Calculated properties

formula & symmetry & method & result & experiment \\
\hline
W$_{3}$Sc$_{2}$N$_{6}$ & No. 193 & r2SCAN meta-GGA & volume 11 Å³/atom & - \\
Y$_{4}$Si$_{2}$O$_{7}$S$_{3}$ & No. 141 & r2SCAN meta-GGA & volume 15 Å³/atom & volume 14.46 Å³/atom (100 K, diffraction) \\
Ca$_{3}$GeO & No. 166 & HSE06 hybrid DFT & calculated bandgap energy 1.2 eV & Ca3GeO (Imma): optical gap 0.8 eV (from a Tauc plot for a direct gap, at room temperature, by diffuse reflectance, on a pressed powder) \\
Na$_{3}$LiC$_{4}$O$_{8}$ & No. 1 & r²SCAN+rVV10 & volume 11 Å³/atom & - \\